Computed values

Formula & Symmetry & Case & Method & Result & observed \\
\hline
ZrSiC2 & P63mc & - & r2SCAN meta-GGA & lattice constant a 3.307 Å; lattice constant c 11.25 Å; density 4.466 g/cm³; mean distance to the nearest neighbour 1.974 Å & - \\
InGaN$_2$ & R$\bar{3}$m & biaxial ε$_∥$ = -2%, (0001) plane & DFT (PBEsol) & lattice constant a 3.076 Å; lattice constant c 15.61 Å; density 8.283 g/cm³; mean distance to the nearest neighbour 2.165 Å; shortest distance from Ga to its first shell of neighbours 2.127 Å; longest distance from Ga to its first shell of neighbours 2.127 Å & - \\
hcp Y & P6$_3$/mmc & external pressure of 4.5 GPa & DFT (PBEsol) & lattice constant a 3.475 Å; lattice constant c 5.452 Å; density 5.179 g/cm³; mean distance to the nearest neighbour 3.385 Å; shortest distance from Y to its first shell of neighbours 3.385 Å; longest distance from Y to its first shell of neighbours 3.475 Å & Y (α, P63/mmc) at ambient pressure: a = 3.648, c = 5.732 Å (298 K); Y (α, hcp, P63/mmc) at ambient pressure: density = 4.469 g/cm³ \\
CsCl-type IrAl & - & - & DFT (PBEsol) & lattice constant a 2.991 Å; density 13.61 g/cm³; mean distance to the nearest neighbour 2.590 Å; shortest distance from Ir to its first shell of neighbours 2.590 Å; longest distance from Ir to its first shell of neighbours 2.590 Å & a = 2.983 Å (powder), density = 13.709 g/cm³ (X-ray) \\
zinc-blende BeSe & F-43m & - & DFT (PBEsol) & lattice constant a 5.135 Å; density 4.317 g/cm³; mean distance to the nearest neighbour 2.223 Å; shortest distance from Be to its first shell of neighbours 2.223 Å; longest distance from Be to its first shell of neighbours 2.223 Å & a = 5.11 Å (zincblende), density = 4.315 g/cm³ (sphalerite) \\
NaInO$_2$ & R$\bar{3}$m & - & DFT (PBEsol) & lattice constant a 3.245 Å; lattice constant c 16.39 Å; density 5.659 g/cm³; mean distance to the nearest neighbour 2.267 Å; shortest distance from In to its first shell of neighbours 2.210 Å; longest distance from In to its first shell of neighbours 2.210 Å & a = 3.235, c = 16.35 Å (CsCl2I type) \\
CuBr & Fm$\bar{3}$m & - & r2SCAN meta-GGA & lattice constant a 5.350 Å; density 6.221 g/cm³; mean distance to the nearest neighbour 2.675 Å; mean distance from Cu to its 6 nearest neighbours 2.675 Å & CuBr (γ, F-43m): density = 5.137 g/cm³ (289 K, pycnometry) \\
cubic GaAs & - & - & DFT (PBEsol) & lattice constant a 5.661 Å; density 5.296 g/cm³; mean distance to the nearest neighbour 2.451 Å; mean distance from Ga to its 4 nearest neighbours 2.451 Å & a = 5.653 Å (zincblende, 300 K), density = 5.3 g/cm³ (cubic, single crystal) \\
ilmenite-type MgSiO$_3$ & - & external pressure of 9 GPa & DFT (PBEsol) & lattice constant a 4.693 Å; lattice constant c 13.34 Å; density 3.932 g/cm³; mean distance to the nearest neighbour 1.796 Å; shortest distance from Mg to its first shell of neighbours 1.966 Å; longest distance from Mg to its first shell of neighbours 2.127 Å & MgSiO3 (ilmenite structure, R-3) at ambient pressure: density = 3.795 g/cm³ (298 K); MgSiO3 (ilmenite type, R-3) at ambient pressure: a = 4.728, c = 13.559 Å \\
α′-Ag$_3$In & Pm$\bar{3}$m & external pressure of 5 GPa & DFT (PBEsol) & lattice constant a 4.080 Å; density 10.72 g/cm³; mean distance to the nearest neighbour 2.885 Å; shortest distance from Ag to its first shell of neighbours 2.885 Å; longest distance from Ag to its first shell of neighbours 2.885 Å; change in volume -4.277 % & Ag3In (Pm-3m) at ambient pressure: a = 4.144 Å (diffraction) \\
Si2GeSn & Fmm2 & -0.5% uniaxial strain along [010] & r2SCAN meta-GGA & lattice constant a 4.053 Å; lattice constant b 9.658 Å; lattice constant c 10.35 Å; density 4.057 g/cm³; mean distance to the nearest neighbour 2.446 Å; shortest distance from Si to its first shell of neighbours 2.386 Å & - \\
perovskite BaSnO$_3$ & - & external pressure of 10 GPa & DFT (PBEsol) & lattice constant a 4.050 Å; density 7.598 g/cm³; mean distance to the nearest neighbour 2.193 Å; shortest distance from O to its first shell of neighbours 2.025 Å; longest distance from O to its first shell of neighbours 2.025 Å; change in volume -5.537 % & BaSnO3 (cubic, Pm-3m) at ambient pressure: a = 4.117 Å, density = 7.24 g/cm³ (298 K) \\
LiBC & P6$_3$/mmc & +0.5% axial strain in the [1$\bar{1}$00] direction & DFT (PBEsol) & lattice constant a 2.749 Å; lattice constant c 6.943 Å; density 2.182 g/cm³; mean distance to the nearest neighbour 1.838 Å; shortest distance from B to its first shell of neighbours 1.583 Å; longest distance from B to its first shell of neighbours 1.589 Å & unstrained LiBC (hexagonal layered, ordered B-C layers, P63/mmc): a = 2.75, c = 7.058 Å (x-ray diffraction) \\
perovskite CsCaF$_3$ & - & - & DFT (PBEsol) & lattice constant a 4.491 Å; density 4.216 g/cm³; mean distance to the nearest neighbour 2.432 Å & a = 4.522 Å (perovskite, cubic or pseudocubic perovskite cell) \\
TiGeSb & P4/nmm & - & DFT (PBEsol) & lattice constant a 3.675 Å; lattice constant c 8.146 Å; density 7.315 g/cm³; mean distance to the nearest neighbour 2.717 Å & a = 3.702, c = 8.214 Å (single crystal, 295 K, single-crystal X-ray diffraction) \\
Li$_2$AuSn & F$\bar{4}$3m & - & DFT (PBEsol) & lattice constant a 6.437 Å; density 8.209 g/cm³; mean distance to the nearest neighbour 2.787 Å; shortest distance from Sn to its first shell of neighbours 2.787 Å; longest distance from Sn to its first shell of neighbours 2.787 Å & a = 6.438 Å (diffraction) \\
RbYS$_2$ & R$\bar{3}$m & - & DFT (PBEsol) & lattice constant a 4.018 Å; lattice constant c 22.66 Å; density 3.749 g/cm³; mean distance to the nearest neighbour 2.877 Å; shortest distance from S to its first shell of neighbours 2.743 Å; longest distance from S to its first shell of neighbours 2.743 Å & a = 4.044 Å (X-ray diffraction) \\
ScInGaN3 & P3m1 & - & DFT (PBEsol) & lattice constant a 3.167 Å; lattice constant c 7.641 Å; density 6.791 g/cm³; mean distance to the nearest neighbour 2.206 Å & - \\
rhombohedral Sb & R$\bar{3}$m & biaxial ε$_∥$ = +2%, (0001) plane & DFT (PBEsol) & lattice constant a 4.409 Å; lattice constant c 10.85 Å; density 6.644 g/cm³; mean distance to the nearest neighbour 2.949 Å; shortest distance from Sb to its first shell of neighbours 2.949 Å; longest distance from Sb to its first shell of neighbours 3.316 Å & unstrained Sb (A7, R-3m): a = 4.3, c = 11.24 Å (hexagonal axes); unstrained Sb (R-3m): density = 6.62 g/cm³ (as-cast) \\
D022 NbAl3 & I4/mmm & at 15 GPa & DFT (PBEsol) & lattice constant a 3.710 Å; lattice constant c 8.290 Å; density 5.060 g/cm³; mean distance to the nearest neighbour 2.623 Å; shortest distance from Al to its first shell of neighbours 2.623 Å; longest distance from Al to its first shell of neighbours 2.781 Å & NbAl3 (DO22, I4/mmm) at ambient pressure: density = 4.5 g/cm³ (approximate); NbAl3 (D0_22, I4/mmm) at ambient pressure: a = 3.841, c = 8.609 Å \\
Zr$_2$Ag & I4/mmm & - & DFT (PBEsol) & lattice constant a 3.217 Å; lattice constant c 11.92 Å; density 7.812 g/cm³; mean distance to the nearest neighbour 2.988 Å; shortest distance from Ag to its first shell of neighbours 2.988 Å; longest distance from Ag to its first shell of neighbours 3.217 Å & a = 3.253 Å (C11b) \\
L21 TiCu$_2$Al & - & - & DFT (PBEsol) & lattice constant a 5.960 Å; density 6.335 g/cm³; mean distance to the nearest neighbour 2.581 Å & a = 6.024 Å (diffraction) \\
L11 PtCu & - & biaxial ε$_∥$ = +1%, (0001) plane & DFT (PBEsol) & lattice constant a 2.732 Å; lattice constant c 12.59 Å; density 15.84 g/cm³; mean distance to the nearest neighbour 2.625 Å; shortest distance from Cu to its first shell of neighbours 2.625 Å; longest distance from Cu to its first shell of neighbours 2.732 Å & unstrained PtCu (L1_1 (rhombohedral, ordered), R-3m): a = 2.7, c = 12.9 Å; unstrained PtCu (hongshiite, R-3m): density = 15.75 g/cm³ \\
Cd2STe & P-4m2 & - & DFT (PBEsol) & lattice constant a 4.371 Å; lattice constant c 6.136 Å; density 5.445 g/cm³; mean distance to the nearest neighbour 2.621 Å & - \\